DFT results

When unstrained Ba2LaNbO6 (C2/m) is measured, the volume is 15.61 Å³/atom (300 K, diffraction). Within PET-OMat-S (machine-learned potential), Ba2LaNbO6 in C2/m (-1.5% biaxial strain in the (010) plane) is found to have a volume of 16 Å3/atom. Fe3PdNi2 in C2/m (ε_biax = +2% in the (001) plane) was studied in PBEsol, where its volume equals 12 Å3/atom. Within PBEsol, ordered Rb0.4K0.6Cl in C2/m is found to have a volume of 27 Å3/atom. Experiment gives unstrained GeTe (Fm-3m) a volume of 27.16 Å³/atom (diffraction). Within SCAN, alpha-germanium monotelluride in R3m (+2.4% strain applied along the [0001] axis) is found to have a volume of 27 Å3/atom. K3Cl2Br in I4/mmm was studied in PBEsol, where its volume equals 32 Å3/atom. Within PET-OMat-S (machine-learned potential), SnSi2 in P6/mmm (remark: doubtful: it relaxed to a cell whose proportions differ from the given one's by over 8%) is found to have a volume of 21 Å3/atom. Within GFN1-xTB (tight binding), ordered Si0.5Sn0.5 in Pmma is found to have a volume of 19 Å3/atom. As measured, unstrained NaNO3 (R-3c) has a volume of 12.48 Å³/atom (293 K, diffraction). nitratine (NaNO3) in R-3c (+1% uniaxial strain along [11-20]) was studied in PET-MAD-S 1.6 (machine-learned potential), where its volume equals 12 Å3/atom. As measured, Mn3IrN (Pm-3m) has a volume of 11.98 Å³/atom (diffraction). Mn3IrN in P-4m2 was studied in MACE-MPA-0 (machine-learned potential) (remark: doubtful), where its volume equals 11 Å3/atom. Within PBE, TiNbAl4 in Amm2 is found to have a volume of 16 Å3/atom. AuHO in Aem2 was studied in CHGNet 0.3.0+D3(BJ) (machine-learned potential), where its volume equals 12 Å3/atom. In the lab, TaSnS2 (P63/mmc) shows a volume of 20.49 Å³/atom (diffraction). Within PBEsol, TaSnS2 in P6_3/mmc is found to have a volume of 20 Å3/atom. Within PBE+D3(BJ), ordered HfS0.5Se1.5 in P3m1 is found to have a volume of 24 Å3/atom. In experiments on AgCl (Fm-3m), the volume is 21.33 Å³/atom (diffraction). Within LAK, NaCl-type silver(I) chloride is found to have a volume of 23 Å3/atom. Within MACE-MPA-0 (machine-learned potential), MnSbO3 in R3m (-2% biaxial strain in the (0001) plane) is found to have a volume of 13 Å3/atom. Within LDA, Na3AgO in Pm-3m (ε_biax = -1.6% in the (001) plane) is found to have a volume of 18 Å3/atom. Experimentally, YTiO3 (Pnma) has a volume of 11.55 Å³/atom (293 K, diffraction). YTiO3 in Pm-3m was studied in PET-OMat-S (machine-learned potential), where its volume equals 12 Å3/atom. SnSi7C8 in Pm was studied in r²SCAN, where its volume equals 11 Å3/atom. Ba2MnSnO6 in P-3m1 (-0.5% strain applied along the [0001] axis) was studied in PBE, where its volume equals 16 Å3/atom. Within PET-OMat-S+D3(BJ) (machine-learned potential), Sc4InN5 in I4/mmm (+1% uniaxial strain along [110]) is found to have a volume of 12 Å3/atom. ordered Ge0.5Si0.5O2 in Ima2 (under 3 GPa pressure) was studied in rigid-ion Morse (force field), where its volume equals 16 Å3/atom. Within MACE-MPA-0 (machine-learned potential), RuRhCo2Al4 in Pmm2 is found to have a volume of 13 Å3/atom. ordered Sc0.5Ga0.25Al0.25N in R3m (under 9 GPa pressure) was studied in PET-OMat-S (machine-learned potential), where its volume equals 10 Å3/atom. Within LDA, Ga3AlN3Sb in P3m1 is found to have a volume of 15 Å3/atom. Within PBE, ordered In0.75Al0.25Sb in Pm (+1% strain applied along the [100] axis) is found to have a volume of 35 Å3/atom. Within PET-OMAD-S+D3(BJ) (machine-learned potential), ordered Sn0.5Ge0.5S2 in P2/m is found to have a volume of 20 Å3/atom. When K2SrNiN6O12 (Fm-3) at ambient pressure is measured, the volume is 13.18 Å³/atom (diffraction). K2SrNiN6O12 in Fm-3 (under 1.5 GPa pressure) was studied in PBEsol, where its volume equals 12 Å3/atom. Within rev-vdW-DF2, WReS4 in P-6m2 (under 6 GPa pressure) is found to have a volume of 16 Å3/atom. As3Sb in Pm was studied in PET-OMAD-S+D3(BJ) (machine-learned potential), where its volume equals 22 Å3/atom. MgCoO2 in P3m1 was studied in rigid-ion Morse (force field) (remark: not the ground state), where its volume equals 12 Å3/atom. Within Stillinger-Weber (force field), ordered CdS0.4Se0.2Te0.4 in R3m is found to have a volume of 29 Å3/atom. In experiments on unstrained RuAs2 (Pnnm), the volume is 16.61 Å³/atom (diffraction). Within PBE, marcasite-type ruthenium diarsenide in Pnnm (-0.75% strain applied along the [010] axis) is found to have a volume of 17 Å3/atom.